Simulation summary

Formula & Symmetry & System & expt. & Functional & Remark & Result \\
\hline
zincblende HgTe & - & - & volume = 33.70 Å³/atom (diffraction) & HSEsol & - & average volume per atom 34.1 Å³/atom \\
Mg2HgZn2Se5 & R3m & +3% uniaxial strain along [11-20], other dimensions held & - & DFT-r2SCAN & without LO-TO splitting & highest-frequency Γ mode without LO–TO splitting 314 cm^-1 \\
Mg2AlSi & No. 38 & - & - & r2SCAN+D3(BJ) & doubtful: it includes the strain energy of another functional's geometry & E_form -0.01 eV atom⁻¹ \\
CoB & No. 62 & biaxially strained by +1.5% in the (010) plane & - & DFT-HSE06 & - & energy difference ΔE with respect to the unstrained lattice 5.770 meV per atom; mean in-plane stress (negative in compression) 8.093 GPa \\
K2PbZnF6 & No. 225 & - & - & optB88-vdW & - & calculated band gap E_g 3.91 eV \\
LiTiRuP & No. 216 & - & - & DFT (LDA) & without LO-TO splitting & highest-frequency Γ mode without LO–TO splitting 468 cm^-1 \\
Li2CdSnBr6 & No. 146 & - & - & rev-vdW-DF2 & - & average volume per atom 27.7 Å³/atom \\
TaNbCSn & No. 164 & - & - & DFT-r2SCAN & - & density 10.64 g/cm^3; mean distance to the closest neighbouring atom 2.390 Å; a-axis length 3.258 Å; c-axis lattice parameter 13.73 Å; mean bond length between the Ta site and its 3 nearest neighbours 2.196 Å \\
Cd2Sn2P3Sb & No. 5 & - & - & DFT-PBEsol & - & lowest Γ-point phonon frequency excluding acoustic modes (imaginary reported as negative) 46.81 cm^-1 \\
Pd2B & C2/m & - & - & AM05 & doubtful: it includes the strain energy of another functional's geometry & E_form -0.23 eV atom⁻¹ \\
NiTaO4 & No. 22 & at the lattice parameters of FeTaO4 & - & HISS & - & maximum spin magnetic moment on a single atom 1.091 Bohr magnetons \\
In2AlGaTe4 & No. 5 & - & - & DFT-r2SCAN & - & bulk modulus B_0 9 GPa \\
WTiZr2S8 & No. 12 & - & - & DFT-HSE06 & - & average volume per atom 21.1 Å³/atom \\
ZnPbP2 & No. 122 & biaxially strained by +1% in the (001) plane & - & DFT (LDA) & - & energy difference ΔE with respect to the unstrained lattice 1.561 meV per atom; mean in-plane stress (negative in compression) 1.056 GPa \\
Heusler Co2MnGa & - & - & saturation moment per atom = 1.02 μB & r2SCAN+rVV10 & - & magnetic moment per atom 1.09 μB per atom \\
Ca6SeSTe4 & No. 12 & at the lattice parameters of Sr6SeSTe4 & - & DFT-HSE06 & - & calculated band gap E_g 2.67 eV \\
ZrWVN2 & No. 9 & - & - & DFT-r2SCAN & - & density of states within about 0.2 eV of the Fermi energy 0.467 states/eV per atom \\
PbSnSSe & R-3m & -3% biaxial strain in the (0001) plane & - & DFT-PBEsol & - & energy difference ΔE with respect to the unstrained lattice 11.96 meV per atom; mean in-plane stress (negative in compression) -2.479 GPa \\
SnZnSe2 & No. 160 & - & - & PET-OMat-S+D3(BJ) (machine-learned potential) & - & elastic stiffness c44 9.51 GPa; Poisson's ratio (Voigt–Reuss–Hill average) 0.267 \\
HgAs2 & Fmmm & - & - & DFT-r2SCAN & - & density 7.562 g/cm^3; mean distance to the closest neighbouring atom 2.716 Å; a-axis length 3.468 Å; lattice parameter b 5.561 Å; c-axis lattice parameter 15.96 Å; avg. 1NN shell distance (As site) 2.436 Å \\
NbRuCu & No. 194 & - & - & MACE-MPA-0 (machine-learned potential) & without LO-TO splitting & highest-frequency Γ mode without LO–TO splitting 258 cm^-1 \\
Zr2AgAl & P4/mmm & - & - & WC & - & E_form -0.31 eV atom⁻¹ \\
YPd3Au2 & Cmmm & - & - & MACE-MPA-0 (machine-learned potential) & - & highest zone-center phonon frequency of the computed cell 242.1 cm^-1 \\
AlBAs2 & P-4m2 & -1.6% uniaxial strain along [001] & - & DFT-HSE06 & - & calculated direct gap E_g,dir 1.378 eV \\